{"compound": "Pt₃Sn₂Sb", "space_group": "Cmcm", "method": "r2SCAN+rVV10", "ΔE_f [eV per atom]": -0.56}
{"compound": "hexagonal dysprosium(III) oxide", "expt.": "Dy2O3 (Ia-3): refractive index 1.9757 (single crystal, at 589.3 nm, small-prism refractometry)", "method": "r2SCAN, of the electrons alone, at long wavelengths", "Δn": 0.041, "RI": 2.041}
{"compound": "K₂TaSbO₆", "space_group": "P4/mmm", "method": "G0W0@r2SCAN (with r2SCAN's spin-orbit coupling added)", "calculated smallest direct gap from G0W0 with spin-orbit coupling [eV]": 3.54, "calculated direct QP gap minus fundamental QP gap (G_0W_0, SOC included) [eV]": 0.74}
{"compound": "Ba₃TiO₅", "space_group": "Amm2", "method": "r²SCAN", "mass per unit volume [g/cm³]": 5.96, "formation energy ΔE_cp relative to the most competing phases [meV per atom]": 21, "atomization energy per atom [eV per atom]": 5.93}
{"compound": "Si₃B₃O₉N", "space_group": "P-6c2", "method": "r²SCAN", "bulk modulus [GPa]": 119}
{"compound": "Bi2CoMnO6", "space_group": "C2/c", "method": "r2SCAN+U", "vertical energy gap from the conduction band edge to the next band up [eV]": 0.72, "smallest energy separation to the next band among states near the valence band maximum [eV]": 0.00, "effective hole mass m_h* along the direction of smallest mass [m_e]": 2.39, "effective hole mass m_h* along the direction of largest mass [m_e]": 5.81, "energy separation between the VBM and the opposite-spin valence band edge [eV]": 0.06, "splitting between the top two valence bands at the VBM [eV]": 0.14}
{"compound": "PbTi₃O₇", "space_group": "Cm", "method": "HSE06", "ε_inf": 5.20, "lowest zone-centre optical mode frequency [cm⁻¹]": 43, "frequency of the highest optical mode at the Γ point (LO–TO splitting included) [cm⁻¹]": 983}
{"compound": "Ga3AlSb4", "space_group": "P-43m", "method": "HSE06", "calculated E_g [eV]": 1.06}